rock-salt lead polonide / G₀W₀@r2SCAN / computed fundamental band gap from G₀W₀: 0.73 eV
cadmium stannate (space group Pbam) / G₀W₀@r2SCAN / computed fundamental band gap from G₀W₀: 2.21 eV
scandium tellurate (space group P321) / G₀W₀@r2SCAN / computed fundamental band gap from G₀W₀: 5.74 eV
LiZn2GaSe4 (space group I-42m), atoms: as cut / G₀W₀@r2SCAN / computed fundamental band gap from G₀W₀: 3.25 eV
magnesium sulfide (space group F4̄3m), atoms: as cut / G₀W₀@r2SCAN / computed fundamental band gap from G₀W₀: 5.59 eV
HgGa₄Sb₄Te (space group R3m) / G₀W₀@r2SCAN / computed fundamental band gap from G₀W₀: 0.46 eV
Rb₂Te₃O₇ (space group P1̄) / G₀W₀@r2SCAN / computed fundamental band gap from G₀W₀: 5.27 eV
Ge₃As₂Se₆ (space group R3̄m) / G₀W₀@r2SCAN / computed fundamental band gap from G₀W₀: 0.52 eV
CaFe2O4-type BaLa₂O₄ / G₀W₀@r2SCAN / computed fundamental band gap from G₀W₀: 5.02 eV
KTlCO₃ (space group P3̄m1) / G₀W₀@r2SCAN / computed fundamental band gap from G₀W₀: 4.14 eV
BaMg₂Si₂O₇ (space group Cmcm) / G₀W₀@r2SCAN / computed fundamental band gap from G₀W₀: 7.56 eV
Na₂TiBr₆ (space group R3̄) / G₀W₀@r2SCAN / computed fundamental band gap from G₀W₀: 3.50 eV
Na3SnF7 (space group Imma) / G₀W₀@r2SCAN / computed fundamental band gap from G₀W₀: 10.36 eV
cadmium germanium phosphide chalcopyrite / G₀W₀@r2SCAN / computed fundamental band gap from G₀W₀: 1.57 eV [experiment: band gap = 1.8 eV]
Na₂AgSb (space group Cmcm), against: InP / G₀W₀@r2SCAN / computed fundamental band gap from G₀W₀: 1.24 eV
Sc₂TeS₂ (space group Immm) / G₀W₀@r2SCAN / computed fundamental band gap from G₀W₀: 2.01 eV
zirconium germanate (space group I4₁/a) / G₀W₀@r2SCAN / computed fundamental band gap from G₀W₀: 6.30 eV
post-perovskite CaPtO₃ / G₀W₀@r2SCAN / computed fundamental band gap from G₀W₀: 3.06 eV
Bi₃ScS₆ (space group R3̄) / G₀W₀@r2SCAN / computed fundamental band gap from G₀W₀: 2.41 eV
GaSiO₃ (space group P3̄1m) / G₀W₀@r2SCAN / computed fundamental band gap from G₀W₀: 6.63 eV
Sc2OSe2 (space group C2/m) / G₀W₀@r2SCAN / computed fundamental band gap from G₀W₀: 2.54 eV
aluminum telluride (space group Pmmn) / G₀W₀@r2SCAN / computed fundamental band gap from G₀W₀: 1.73 eV [experiment: Al2Te3 (phase not stated): band gap = 2.5 eV]
weberite-type La₃TaO₇ / G₀W₀@r2SCAN / computed fundamental band gap from G₀W₀: 5.66 eV [experiment: band gap = 4.6 eV (orthorhombic weberite)]
1T-zirconium diselenide (space group P3̄m1) / G₀W₀@r2SCAN / computed fundamental band gap from G₀W₀: 1.21 eV [experiment: band gap = 1.1 eV (1T)]